Computed values

Task: estimate the MACE-MPA-0 (machine-learned potential) result for TiNbCo6 (space group P-6m2).
Answer: E_form -0.2 eV atom⁻¹

Q: What does DFT-r2SCAN give for CuPt-ordered InSb0.5As0.5 (space group R3m, no. 160) (remark: doubtful)?
A: The mean density of states in a window of roughly ±0.2 eV centred on EF is 0.015 states/eV per atom.

Task: estimate the RPBE result for Fe2Co3Ni3 (space group P-4m2) (remark: doubtful: it includes the strain energy of another functional's geometry).
Answer: E_form -0.1 eV atom⁻¹

Q: What does DFT-r2SCAN give for AlTaO4 (aluminum orthotantalate) (space group Cmc2_1, no. 36)?
A: The V/N is 12 Å3/atom.
In experiments on AlTaO4 (C2/m), the volume is 11.73 Å³/atom (diffraction).

Q: What does rev-vdW-DF2 give for Ge2 Sb1 Te5 V1 (space group P3m1, no. 156) (-2.25% biaxial strain parallel to (0001))?
A: The mean density of states in a window of roughly ±0.2 eV centred on EF is 0.471 states/eV per atom, the spin polarization near EF is 91.28 %, the maximum local spin moment is 2.079 μ_B, the strain energy is 7.613 meV/atom and the mean in-plane normal stress in the tension-positive convention is -1.903 GPa.

Task: estimate the MACE-MPA-0 (machine-learned potential) result for the Ti-Rh-Ni compound Ti4Rh5Ni (space group P4/mmm, no. 123).
Answer: elastic constant C11 164.1 GPa, elastic constant C12 193.6 GPa, elastic constant C13 134.9 GPa, elastic constant C33 255.8 GPa and elastic constant C44 50.70 GPa

Task: estimate the HSE06@PBE result for W2SSe2Te (space group Cm) (+3.6% shear strain between [001] and [010]).
Answer: calculated energy band gap 1.3 eV

Task: estimate the PBE+D3(BJ) result for Se (elemental selenium) (space group C2/m, no. 12) (P = 4.5 GPa).
Answer: calculated energy band gap 0.0 eV
As measured, Se (hexagonal, P3121) at ambient pressure has a band gap of 1.74 eV (300 K).

Q: What does PBE+U give for Na3CrO3 (space group P213)?
A: The a-axis lattice constant is 7.867 Å.

Task: estimate the RPBE result for an ultrathin sheet of InTe (indium(II) telluride).
Answer: lowest optical phonon frequency at Γ (imaginary shown as negative) 31.68 cm^-1

Task: estimate the DFT-PBEsol result for In3Ga4P7 (space group R3m).
Answer: E_form -0.3 eV atom⁻¹

Q: What does SevenNet-0 (machine-learned potential) give for magnesium zinc sulfide (Mg5ZnS6) (space group C2/m, no. 12) (+2% [100] uniaxial strain, lateral dimensions fixed)?
A: The strain energy is 2.761 meV/atom and the tension-positive uniaxial stress is 2.477 GPa.